Calculated properties

PBEsol gives MoIrCo2 (Amm2, no. 38) a volume of 12.3 Å3/atom.

When MgTe (P63mc) is measured, the volume is 33.00 Å³/atom (diffraction). LDA predicts that B8 MgTe has a volume of 25.0 Å3/atom.

PBEsol predicts that Sr2AlInBi4 (P4/mmm, no. 123) (1:1 superlattice) has a volume of 29.3 Å3/atom.

r2SCAN predicts that AgAlCl3I (P1, no. 1) has a volume of 31.9 Å3/atom.

r2SCAN gives BaAu2Al2 (P4/nmm, no. 129) a volume of 22.7 Å3/atom.

PBEsol gives Al2Te3 (I41md, no. 109) a volume of 34.6 Å3/atom.

r2SCAN predicts that KRbTiCl5 (Pmmm, no. 47) (1:1 superlattice) has a volume of 30.0 Å3/atom.

EAM (force field) predicts that Cu3Ag3Al2 (Pmm2, no. 25) (1:1 superlattice) has a volume of 15.4 Å3/atom.